tetragonal BaPb3Al2Bi2O12 [I4mm] was studied in r²SCAN+rVV10, where its calculated Eg equals 0.00 eV. monoclinic GaAl2N3 [Cm] (-3.6% [100] uniaxial strain, lateral dimensions fixed) was studied in HSE06@PBE, where its calculated Eg equals 4.68 eV. In the lab, GaAl2N3 (alloy, P63mc) shows a band gap of 4.87 eV (film, optical transmittance and reflectance).